Q: What does r²SCAN give for Cd4Hf3SnO12 (#2) (-3% uniaxial strain along [001])?
A: The lattice constant a is 5.534 Å, the lattice constant b is 5.699 Å, the lattice constant c is 7.710 Å, the density is 8.849 g/cm³, the mean distance to the nearest neighbour is 2.099 Å and the shortest distance from O to its first shell of neighbours is 2.039 Å.

Experiment gives Ta2O5 (phase not stated) at ambient pressure a refractive index of 2.24 (single crystal, at 514.5 nm).
Task: estimate the GGA-PBEsol result for Ta2O5 (C2/m) (at 6 GPa).
Answer: onset of strong absorption (10 per μm) 3.217 eV, reflectance at 589 nm 19.67 %, refractive index at 589 nm 2.594, extinction coefficient at 589 nm 0.019, refractive index at 193 nm 1.946 and extinction coefficient at 193 nm 1.215

Task: estimate the GGA-PBEsol result for Cd5S4Se (#87) (-1% uniaxial strain along [001]).
Answer: volume 20.0 Å³/atom

Task: estimate the GGA-PBEsol result for BaMg2LaCu (P4/mmm).
Answer: calculated band gap 0.00 eV

Measurements on MnPd (P4/mmm) find a volume of 14.84 Å³/atom (diffraction).
Q: What does r2SCAN+rVV10 give for MnPd (#123)?
A: The volume is 14.7 Å³/atom.

Q: What does HSE give for half-Heusler TiPtGe (+1.5% uniaxial strain along [110])?
A: The volume is 17.5 Å³/atom.

Q: What does EAM (force field) give for gamma TiAl?
A: The volume is 16.7 Å³/atom.

Q: What does GGA-PBEsol give for RbHgTlCl6 (#149) (on the lattice of CsHgTlCl6)?
A: The elastic constant C33 is 10.87 GPa, the elastic constant C44 is 3.26 GPa, the Poisson's ratio (Hill average) is 0.352, the longitudinal speed of sound in a polycrystal is 2.001 km/s, the transverse speed of sound in a polycrystal is 0.956 km/s and the elastic Debye temperature is 98.49 K.

Q: What does DFT-LDA give for Cr6IrRh (#200)?
A: The density of states within about 0.2 eV of the Fermi level is 1.551 states/eV per atom.

Q: What does M06-HF give for MgB4 (#62)?
A: The calculated smallest direct gap is 4.701 eV.

Q: What does BLYP give for Zr4InGa (#12) (remark: doubtful: the average over energy may be far from the value at the Fermi level itself, and can even change the other way)?
A: The density of states within about 0.2 eV of the Fermi level is 0.769 states/eV per atom.

Q: What does GGA-PBEsol give for MnFe4Al3 (#123) (+2% uniaxial strain along [001])?
A: The calculated band gap is 0.00 eV.

Q: What does MACE-MPA-0 (machine-learned potential) give for Ag4Pb (#166)?
A: The lowest optical phonon at the zone centre (negative if imaginary) is 22.37 cm⁻¹.

In experiments on NbAl3 (I4/mmm), the formation enthalpy is -28.4 kcal/mol (298 K).
Q: What does MACE-MPA-0 (machine-learned potential) give for L12 NbAl3?
A: The formation energy is -0.27 eV/atom.

Task: estimate the r²SCAN result for IrCo5Ni (#65) (+1% biaxial strain in the (100) plane) (remark: doubtful).
Answer: volume 11.4 Å³/atom

Task: estimate the rVV10 result for TiFe4Ir (#216) (+2.4% uniaxial strain along [001], other dimensions held).
Answer: density of states within about 0.2 eV of the Fermi level 1.230 states/eV per atom, spin polarisation near the Fermi level -27.56 %, largest spin moment on one atom 1.912 μB, magnetocrystalline anisotropy (positive for an easy axis) -0.022 meV/atom, magnetocrystalline anisotropy per volume (positive for an easy axis) -0.272 MJ/m³ and orbital moment of the most magnetic element 0.098 μB

Task: estimate the HSE result for NaAuI6 (P-1).
Answer: formation energy -0.50 eV/atom

Q: What does OFR2 give for HfNb5CrN7 (#107) (remark: doubtful: it includes the strain energy of another functional's geometry)?
A: The formation energy is -1.26 eV/atom.

Task: estimate the GGA-PBEsol result for Rb3TcO4 (#121) (remark: doubtful).
Answer: hole mass (harmonic mean over directions) 4.981 m_e

Q: What does HSE give for Ba2Sc2O5 (P4/mmm) (at 20 GPa)?
A: The calculated smallest direct gap is 3.137 eV, the shear modulus (Hill average) is 67.66 GPa, the Young's modulus (Hill average) is 181.8 GPa, the elastic constant C11 is 297.0 GPa, the elastic constant C12 is 225.0 GPa and the elastic constant C13 is 131.3 GPa.

Q: What does EV93 give for ZnGeP2 (#39)?
A: The median energy of the optical transitions is 4.191 eV.

In experiments on PuSi (Pnma), the saturation moment per atom is 0.165 μB (saturation magnetisation).
Task: estimate the r2SCAN-L result for PuSi (#62).
Answer: magnetic moment 2.86 μB/atom

Task: estimate the DFT-LDA result for Ta2VWN4 (#156) (-3.6% biaxial strain in the (0001) plane).
Answer: density of states within about 0.2 eV of the Fermi level 0.235 states/eV per atom

In the lab, Mn3Pt (Pm-3m) shows an ordered moment of 3 μB (for Mn, 77 K, neutron powder diffraction).
Task: estimate the MS-B86bl result for Mn3Pt (#115).
Answer: density of states within about 0.4 eV of the Fermi level 0.732 states/eV per atom and largest spin moment on one atom 3.290 μB